First-principles data

We ran r²SCAN, harmonic on AlPO4 (P-1) and found that its lowest optical phonon at Γ (negative if imaginary) by r2SCAN is 146 cm⁻¹, its highest phonon at Γ without the LO shift by r2SCAN is 1198 cm⁻¹, its lowest phonon among the waves that double the cell (negative if imaginary) by r2SCAN is 49 cm⁻¹, its most imaginary phonon (negative, or 0 if there is none) by r2SCAN is 0 cm⁻¹, its top of the phonon spectrum by r2SCAN is 1306 cm⁻¹ and its mean phonon frequency by r2SCAN is 558 cm⁻¹.

When AlN (F-43m) is measured, the highest zone-centre phonon is 646 cm⁻¹ (film, infrared spectroscopic ellipsometry). We ran r²SCAN, harmonic on rock salt AlN and found that its lowest optical phonon at Γ (negative if imaginary) by r2SCAN is 466 cm⁻¹, its highest phonon at Γ without the LO shift by r2SCAN is 466 cm⁻¹, its lowest phonon among the waves that double the cell (negative if imaginary) by r2SCAN is 306 cm⁻¹, its most imaginary phonon (negative, or 0 if there is none) by r2SCAN is 0 cm⁻¹, its top of the phonon spectrum by r2SCAN is 905 cm⁻¹ and its mean phonon frequency by r2SCAN is 500 cm⁻¹.

We ran r²SCAN, harmonic on Pb2Ta2O7 (Cmc21, No. 36) and found that its lowest optical phonon at Γ (negative if imaginary) by r2SCAN is 37 cm⁻¹, its highest phonon at Γ without the LO shift by r2SCAN is 857 cm⁻¹, its lowest phonon among the waves that double the cell (negative if imaginary) by r2SCAN is 19 cm⁻¹, its most imaginary phonon (negative, or 0 if there is none) by r2SCAN is 0 cm⁻¹, its top of the phonon spectrum by r2SCAN is 893 cm⁻¹ and its mean phonon frequency by r2SCAN is 303 cm⁻¹.

We ran r²SCAN, harmonic on MoBe3 (Pm-3m, No. 221) and found that its lowest optical phonon at Γ (negative if imaginary) by r2SCAN is 398 cm⁻¹, its highest phonon at Γ without the LO shift by r2SCAN is 568 cm⁻¹, its lowest phonon among the waves that double the cell (negative if imaginary) by r2SCAN is 200 cm⁻¹, its most imaginary phonon (negative, or 0 if there is none) by r2SCAN is 0 cm⁻¹, its top of the phonon spectrum by r2SCAN is 638 cm⁻¹ and its mean phonon frequency by r2SCAN is 431 cm⁻¹.

We ran r²SCAN, harmonic on Hf3CdB4 (P-6m2, No. 187) and found that its lowest optical phonon at Γ (negative if imaginary) by r2SCAN is 71 cm⁻¹, its highest phonon at Γ without the LO shift by r2SCAN is 800 cm⁻¹, its lowest phonon among the waves that double the cell (negative if imaginary) by r2SCAN is 25 cm⁻¹, its most imaginary phonon (negative, or 0 if there is none) by r2SCAN is 0 cm⁻¹, its top of the phonon spectrum by r2SCAN is 800 cm⁻¹ and its mean phonon frequency by r2SCAN is 380 cm⁻¹.

We ran r²SCAN, harmonic on SbO2 (R3m, No. 160) and found that its lowest optical phonon at Γ (negative if imaginary) by r2SCAN is 63 cm⁻¹, its highest phonon at Γ without the LO shift by r2SCAN is 855 cm⁻¹, its lowest phonon among the waves that double the cell (negative if imaginary) by r2SCAN is 17 cm⁻¹, its most imaginary phonon (negative, or 0 if there is none) by r2SCAN is 0 cm⁻¹, its top of the phonon spectrum by r2SCAN is 940 cm⁻¹ and its mean phonon frequency by r2SCAN is 352 cm⁻¹.

We ran r²SCAN+rVV10, harmonic on GeS2 (C2/c) and found that its lowest optical phonon at Γ (negative if imaginary) by r2SCAN is 26 cm⁻¹, its highest phonon at Γ without the LO shift by r2SCAN is 481 cm⁻¹, its lowest phonon among the waves that double the cell (negative if imaginary) by r2SCAN is -22 cm⁻¹, its most imaginary phonon (negative, or 0 if there is none) by r2SCAN is -22 cm⁻¹ and its top of the phonon spectrum by r2SCAN is 481 cm⁻¹.

Measurements on InVO4 (Cmcm) find a highest zone-centre phonon of 918 cm⁻¹ (Raman). We ran r²SCAN, harmonic on InVO4 (P21, No. 4) and found that its lowest optical phonon at Γ (negative if imaginary) by r2SCAN is 119 cm⁻¹, its highest phonon at Γ without the LO shift by r2SCAN is 877 cm⁻¹, its lowest phonon among the waves that double the cell (negative if imaginary) by r2SCAN is 84 cm⁻¹, its most imaginary phonon (negative, or 0 if there is none) by r2SCAN is 0 cm⁻¹, its top of the phonon spectrum by r2SCAN is 955 cm⁻¹ and its mean phonon frequency by r2SCAN is 386 cm⁻¹.

We ran r²SCAN+rVV10, harmonic on Rb2PbAc6SnTe6 (Fm-3m, No. 225) and found that its lowest optical phonon at Γ (negative if imaginary) by r2SCAN is 39 cm⁻¹, its highest phonon at Γ without the LO shift by r2SCAN is 140 cm⁻¹, its lowest phonon among the waves that double the cell (negative if imaginary) by r2SCAN is 29 cm⁻¹, its most imaginary phonon (negative, or 0 if there is none) by r2SCAN is 0 cm⁻¹, its top of the phonon spectrum by r2SCAN is 140 cm⁻¹ and its mean phonon frequency by r2SCAN is 85 cm⁻¹.

Experimentally, BaCO3 (Pnma) has a highest zone-centre phonon of 1520 cm⁻¹ (unpolarised Raman). When BaCO3 (P-6c2, No. 188) is calculated with r²SCAN, harmonic, the lowest optical phonon at Γ (negative if imaginary) by r2SCAN is -35 cm⁻¹, the highest phonon at Γ without the LO shift by r2SCAN is 1403 cm⁻¹, the lowest phonon among the waves that double the cell (negative if imaginary) by r2SCAN is -41 cm⁻¹, the most imaginary phonon (negative, or 0 if there is none) by r2SCAN is -41 cm⁻¹ and the top of the phonon spectrum by r2SCAN is 1525 cm⁻¹.

We ran r²SCAN, harmonic on Dy2MgS4 (Cmc21, No. 36) and found that its lowest optical phonon at Γ (negative if imaginary) by r2SCAN is 41 cm⁻¹, its highest phonon at Γ without the LO shift by r2SCAN is 335 cm⁻¹, its lowest phonon among the waves that double the cell (negative if imaginary) by r2SCAN is 27 cm⁻¹, its most imaginary phonon (negative, or 0 if there is none) by r2SCAN is 0 cm⁻¹, its top of the phonon spectrum by r2SCAN is 359 cm⁻¹ and its mean phonon frequency by r2SCAN is 195 cm⁻¹.

We ran r²SCAN, harmonic on tetragonal Mo5Si3 and found that its lowest optical phonon at Γ (negative if imaginary) by r2SCAN is 141 cm⁻¹, its highest phonon at Γ without the LO shift by r2SCAN is 483 cm⁻¹, its lowest phonon among the waves that double the cell (negative if imaginary) by r2SCAN is 84 cm⁻¹, its most imaginary phonon (negative, or 0 if there is none) by r2SCAN is 0 cm⁻¹, its top of the phonon spectrum by r2SCAN is 483 cm⁻¹ and its mean phonon frequency by r2SCAN is 246 cm⁻¹.